Calculated properties

[DFT (PBEsol)] Al3Cu (010) surface in C2/m, 5.6 Å film: density of states within about 0.2 eV of the Fermi level = 0.400 states/eV per atom
[PW91] GeSi5 (11-20) surface in P3m1, 5.9 Å film, hydrogen-capped: electron affinity = 3.3 eV
[PBEsol+D3] Sn2CuAu in P-3m1: density of states within about 0.2 eV of the Fermi level = 0.317 states/eV per atom
[DFT (PBEsol)] ZrGe3Si2N8 in Imm2, Ga on the Ge site (Ga_Ge) (6-fold site), 1 in 6 (remark: doubtful: the moment doesn't fit the electron count, so bands are partly filled on this k-mesh): net spin moment of the cell = 0.834 μB, largest spin moment on one atom = 0.063 μB
[r2SCAN meta-GGA] oP10-FeB4 (001) surface, 6.0 Å film (remark: doubtful): density of states within about 0.2 eV of the Fermi level = 0.429 states/eV per atom
[DFT (PBE)] LuY2LaO6 in P3m1, neutral La-on-Y antisite (La_Y) (4-fold site), 30-atom cell, from the pure elements (remark: doubtful: it includes the strain energy of another functional's geometry): formation energy = 0.7 eV
[HSE06 hybrid DFT] AlInO3 in P6_3/mmc, neutral missing Al atom (V_Al), 30-atom cell: theoretical widest gap near the Fermi level = 2.820 eV, theoretical gap between filled and empty levels = 0.830 eV, net spin moment of the cell = 3 μB, largest spin moment on one atom = 0.633 μB
[DFT (PBE)] alpha-BiB3O6, neutral missing O atom (V_O) (site 2 of 3), 30-atom cell: mean outward shift of the defect site's first shell of neighbours = -0.076 Å, largest shift of a host atom = 0.549 Å
[DFT-LDA] geikielite (MgTiO3) in R-3: density = 4.029 g/cm³, mean distance to the nearest neighbour = 1.889 Å, lattice constant a = 5.006 Å, lattice constant c = 13.69 Å, mean distance from Ti to its 6 nearest neighbours = 1.963 Å [measured: density = 3.91 g/cm³ (hexagonal), a = 5.055, c = 13.894 Å (ilmenite-type rhombohedral, powder XRD)]
[DFT-LDA] MoSSe in Pnma, neutral missing Mo atom (V_Mo), 24-atom cell, from the pure elements (remark: doubtful: it includes the strain energy of another functional's geometry): formation energy = 5.7 eV
[vdW-DF] Pd2CaAs2 (100) surface in I4/mmm, 4.3 Å film (remark: doubtful: it includes the strain energy of another functional's geometry): surface energy = 0.7 J/m²
[DFT (PBEsol)] rock-salt CsI (110) surface, 13.9 Å film: ionization potential = 5.1 eV [measured: CsI (Pm-3m): ionisation energy = 6.4 eV (photoemission threshold)]
[r2SCAN meta-GGA] Sc2Ge2Sb2Te3Se5 in Pm (remark: doubtful: it includes the strain energy of another functional's geometry): energy of mixing from ScGeSbTe4 and ScGeSbSe4 in the R3m structure = -4.183 meV/atom
[PW91] PbSnGeSiO8 in Pmmm (remark: doubtful: it includes the strain energy of another functional's geometry): energy of mixing from Sn2GeSiO8 and Pb2GeSiO8 in the Pmmm structure = -6.536 meV/atom
[HSE06 hybrid DFT] Cs2MnH6 in Fm-3m: net magnetic moment = 0.3 μB per atom
[WC] ZrCo2Si2 in I4/mmm (remark: doubtful: it includes the strain energy of another functional's geometry): formation energy = -0.9 eV per atom
[DFT (PBE)] Mo3WN2 (100) surface in Imm2, 6.3 Å film: work function = 4.0 eV
[PBE+D3(BJ)] Sn3Si2CGe4 (100) surface in Imm2, 8.0 Å film: work function = 4.3 eV
[r2SCAN meta-GGA] Pb3SSe2 (001) surface in Immm, 13.0 Å film: theoretical band gap = 1.2 eV
[DFT (PBEsol)] C15 Co2Ti: lattice constant a = 6.563 Å [measured: a = 6.704 Å (MgCu2 type (C15), Ti-rich side, X-ray diffraction)]
[r2SCAN meta-GGA] GeC in C2: density of states within about 0.4 eV of the Fermi level = 0.278 states/eV per atom
[DFT-LDA] Cr3S4-type Co3Se4 (001) surface, 10.6 Å film: density of states within about 0.2 eV of the Fermi level = 0.929 states/eV per atom, largest spin moment on one atom = 0.000 μB
[DFT (PBE)] SnSi5C6 in P31m, neutral missing Si atom (V_Si) (site 1 of 2), 36-atom cell: mean outward shift of the defect site's first shell of neighbours = 0.146 Å, largest shift of a host atom = 0.239 Å
[PBE+D3(BJ)] Sb2STe2 in R3m, 2D sheet, 1 layer (remark: doubtful): electron affinity = 3.9 eV
[DFT-LDA] tetragonal TiSrO3 in I4/mcm: theoretical band gap = 2.0 eV [measured: band gap = 3.2 eV (single crystal, 4.2 K, spectroscopic ellipsometry)]
[optB88-vdW] Ti2Hf2CN3 in R-3m, neutral missing C atom (V_C), 32-atom cell, from the pure elements (remark: doubtful: it includes the strain energy of another functional's geometry): formation energy = 1.6 eV
[DFT (PBE)] zinc-blende InP (110) surface, 10.5 Å film: surface energy = 0.6 J/m² [measured: surface energy = 0.86 J/m² ((110) face, fracture surface energy)]
[HSEsol] Si4C2SnGe in Pm: theoretical widest gap near the Fermi level = 0.714 eV, theoretical gap between filled and empty levels = 0.714 eV
[rSCAN] Ga2In4As2PSb3 in C2 (remark: doubtful: it includes the strain energy of another functional's geometry): energy of mixing from In4Ga2P3Sb3 and In4Ga2As3Sb3 in the C2 structure = -1.006 meV/atom
[r2SCAN meta-GGA] InSc3N4 in P2/c: volume = 12 Å³ per atom
[PET-MAD-S 1.6 (machine-learned potential)] Pt2LaGeSi in P4/nmm: bulk modulus = 118 GPa
[DFT (PBEsol)] HfSn2 in P6222, (0001) surface, 7.6 Å film: work function = 4.1 eV